Calculated properties

MoNiSi (F-43m) | DFT (PBEsol) | heat of formation 0.00 eV per atom
Fe9PtSn2 (Cmmm) | DFT (PBEsol) | heat of formation 0.03 eV per atom
WHfS2Te2 (P-6m2), (0001) plane strained biaxially by -1% | rev-vdW-DF2 | density of states within about 0.2 eV of the Fermi energy 0.513 states/eV per atom | strain energy per atom 3.044 meV/atom
SnSi3CGe3 (Cm), +1.5% uniaxial strain along [010] | GFN1-xTB (tight binding) | atomic volume 20.3 Å³/atom
LiCaGaAs2 (P3m1), (0001) plane strained biaxially by -2.4% | DFT (PBEsol) | softest optical mode frequency at q = 0 (negative if unstable) 84.35 cm-1
Mg2GeSiN4 (Pc) | PET-OMAD-S (machine-learned potential) | heat of formation -1.00 eV per atom
ZrSi5N8 (Pm) | DFT (PBE) | heat of formation -0.99 eV per atom
CaMgMnO4 (Fmm2) | DFT (PBEsol) | atomic volume 10.7 Å³/atom
SnRuAs2 (R3m), under 2 GPa | DFT (PBEsol) | atomic volume 23.0 Å³/atom
ScNbCS (R3m), -2.4% uniaxial deformation along [0001] | DFT (PBE) | density of states within about 0.2 eV of the Fermi energy 0.300 states/eV per atom | ⟨vF⟩ 3.341 10⁵ m/s
perovskite LaTiNO2 (Imma) | DFT (PBEsol) | atomic volume 12.0 Å³/atom
Cd2SeTe (P3m1), (0001) plane strained biaxially by +1.5% | DFT (PBEsol) | strain energy per atom 3.078 meV/atom | mean in-plane stress σ∥ (positive = tensile) 1.129 GPa
Ga2AlAs3 (Cc) | DFT (PBEsol) | atomic volume 23.0 Å³/atom
CuSnO2, two-dimensional structure, in-plane strain: +1.6%, biaxial | DFT (PBEsol) (remark: without LO-TO splitting) | highest-frequency Γ mode without LO–TO splitting 527 cm-1
nitratine (sodium nitrate) (R-3c), (0001) plane strained biaxially by +0.75% | DFT (PBEsol) | strain energy per atom 0.126 meV/atom | mean in-plane stress σ∥ (positive = tensile) 0.473 GPa
La2ScAlO6 (R-3), fixed Y2ScAlO6 cell | DFT (PBEsol) (remark: without LO-TO splitting) | highest-frequency Γ mode without LO–TO splitting 785 cm-1
indium monoselenide (Pnma) | MACE-MPA-0 (machine-learned potential) | atomic volume 26.7 Å³/atom
tantalum phosphide (P-6m2) | DFT-LDA | atomic volume 15.2 Å³/atom
Bi2FeAlO6 (R-3), (0001) plane strained biaxially by +2% | LDA+U | atomic volume 11.5 Å³/atom
AlIn3O6 (Cm) | DFT (PBEsol) | avg. 1NN shell distance (In site) 2.125 Å
24R-silicon carbide, [0001]–[1-100] shear strain: +1.2% | MEAM (force field) | strain energy per atom 0.530 meV/atom | shear stress 1.359 GPa
LiMnAs (P4/nmm), (001) plane strained biaxially by +1% | DFT (PBEsol) | highest spin magnetic moment among all atomic sites 3.385 Bohr magnetons | strain energy per atom 0.891 meV/atom | mean in-plane stress σ∥ (positive = tensile) 1.028 GPa; vs observed: LiMnAs (P4/nmm): ordered moment 3.72 μB (for Mn, at 1.6 K, by neutron diffraction, on a powder)
rutile VO2 (P42/mnm), -1.6% biaxial strain in the (100) plane | DFT (PBEsol) | computed band-gap energy 0.00 eV; vs observed: unstrained VO2 (monoclinic): band gap 0.6 eV (semiconducting phase, approximate value)
VFeCoZn (P-43m) | DFT (PBE) | heat of formation -0.14 eV per atom